Simulation summary

compound & space group & functional & remark & result & expt. \\
\hline
InGaS$_3$ & Pnnm, orthorhombic & G0W0 with the Wannier-Mott model (from r2SCAN) & estimated for the indirect exciton, with the direct one at 3.06 eV, and with the binding by the Wannier-Mott model & calculated optical gap by G0W0 and the Bethe-Salpeter equation 2.94 eV & InGaS3 (P61): band gap 2.73 eV (imaging spectroscopic ellipsometry) \\
vacancy-ordered double perovskite Cs2SnBr6 & Fm-3m & G0W0 with the Bethe-Salpeter equation (from r2SCAN) & - & calculated optical gap by G0W0 and the Bethe-Salpeter equation 2.97 eV; energy of the lowest direct exciton by G0W0 and the Bethe-Salpeter equation 2.98 eV; calculated binding energy of the exciton that the optical gap counts 0.62 eV & - \\
Zn$_2$NI & Pnma, orthorhombic & G0W0 with the Wannier-Mott model (from r2SCAN) & with the binding by the Wannier-Mott model & calculated optical gap by G0W0 and the Bethe-Salpeter equation 3.31 eV; energy of the lowest direct exciton by G0W0 and the Bethe-Salpeter equation 3.36 eV & - \\
Ba3Si(BF4)4F6 & P1 & G0W0 with the Bethe-Salpeter equation (from r2SCAN) & - & calculated optical gap by G0W0 and the Bethe-Salpeter equation 11.30 eV; energy of the lowest direct exciton by G0W0 and the Bethe-Salpeter equation 11.30 eV; calculated binding energy of the exciton that the optical gap counts 1.72 eV & - \\